| Formula | Space group | Case | measured | Theory | Volume per atom [A^3/atom] |
|---|---|---|---|---|---|
| PdIn | Pm-3m | (001) biaxial strain, ε = +2% | - | PET-MAD-S 1.6 (machine-learned potential) | 17.7 |
| CaZn<sub>2</sub>P<sub>2</sub> | P-3m1 | (0001) biaxial strain, ε = -2% | unstrained CaZn2P2 (P-3m1): volume = 19.31 Å³/atom (diffraction) | PBEsol | 18.0 |
| Co3PdCu2 | P3m1 | - | - | revPBE | 12.4 |
| Cu<sub>3</sub>Ge | P-6m2 | - | - | PBEsol | 12.8 |
| TiTaSiGe | Pmmm | (001) biaxial strain, ε = +1.5% | - | PET-OMat-S (machine-learned potential) | 16.1 |
| ZnCd<sub>3</sub>S<sub>2</sub>Se<sub>2</sub> | P3m1 | - | - | PBEsol | 25.0 |
| Sb<sub>2</sub>Te<sub>3</sub> | R-3m | - | volume = 31.97 Å³/atom (302 K, diffraction) | PET-OMat-S+D3(BJ) (machine-learned potential) | 32.0 |
| LiInTe<sub>2</sub> | P3m1 | (0001) biaxial strain, ε = +0.75% | - | PBE | 34.8 |
| face-centered cubic Al | - | - | volume = 16.60 Å³/atom (diffraction) | TPSS | 16.1 |
| Ga2AlAs3 | Cc | - | - | GFN1-xTB (tight binding) | 23.2 |
| SbSe<sub>2</sub>F | P4<sub>2</sub>/mmc | - | - | SevenNet-0 (machine-learned potential) | 34.2 |
| ZrSi<sub>2</sub>N<sub>4</sub> | R3m | (0001) biaxial strain, ε = +1.2% | - | PET-OMat-S (machine-learned potential) | 10.8 |
| InGa<sub>2</sub>AlO<sub>6</sub> | Cm | - | - | PBEsol | 11.1 |
| IrAl2 | P4/mmm | - | - | revPBE | 17.4 |
| TiHfCN | P4/mmm | +1% biaxial strain in the (001) plane | - | PBE | 11.3 |
| ordered Sn<sub>0.5</sub>Ge<sub>0.5</sub> | R-3m | - | - | PBEsol | 30.2 |
| Sr<sub>2</sub>CrN<sub>3</sub> | P-1 | - | volume = 15.60 Å³/atom (173 K, diffraction) | PET-OMat-S (machine-learned potential) | 15.8 |
| KBiTi<sub>2</sub>O<sub>6</sub> | Fm-3m | - | - | r2SCAN | 11.8 |
| pyrochlore Lu<sub>2</sub>Mn<sub>2</sub>O<sub>7</sub> | - | - | - | PBE+U | 11.0 |
| Mo<sub>3</sub>Ru<sub>3</sub>P<sub>2</sub> | Pm | under an applied pressure of 2 GPa | - | LDA | 13.7 |
| ordered GeS<sub>0.125</sub>Se<sub>0.875</sub> | Pm | (001) biaxial strain, ε = +1.2% | - | rev-vdW-DF2 | 23.7 |
| LaBN<sub>2</sub> | P-1 | - | volume = 12.64 Å³/atom (diffraction) | MACE-MPA-0 (machine-learned potential) | 13.0 |
| GeSc<sub>2</sub>Se<sub>2</sub>Te<sub>2</sub> | I-4m2 | - | - | AM05 | 25.7 |
| Fe<sub>2</sub>CoAu | P4/mmm | - | - | PBE | 13.3 |
| TaW<sub>3</sub>Si<sub>8</sub> | Pmmm | (001) biaxial strain, ε = +2% | - | PBE | 14.4 |
| α-HfNBr | - | under an applied pressure of 6 GPa | HfNBr (Pmmn) at ambient pressure: volume = 21.12 Å³/atom (diffraction) | PBE+D3(BJ) | 18.7 |
| Na<sub>6</sub>PBi | R-3m | (0001) biaxial strain, ε = +3.6% | - | PBE+D3(BJ) | 24.9 |
| SrAu<sub>2</sub> | P6/mmm | (0001) biaxial strain, ε = -1.5% | unstrained SrAu2 (Imma): volume = 24.15 Å³/atom (diffraction) | r2SCAN | 25.2 |
| PbSnSbH | Amm2 | - | - | LDA | 22.4 |
| Si<sub>3</sub>N<sub>4</sub> | P6<sub>3</sub>/m | under a pressure of 20 GPa, starting symmetry P63/m | Si3N4 (P63/m) at ambient pressure: volume = 10.40 Å³/atom (295 K, diffraction) | GFN1-xTB (tight binding) | 10.4 |
| TaP | I4<sub>1</sub>md | - | - | PET-OMAD-S (machine-learned potential) | 15.4 |
| Zn3Sb2 | P42/nmc | - | - | r2SCAN | 24.7 |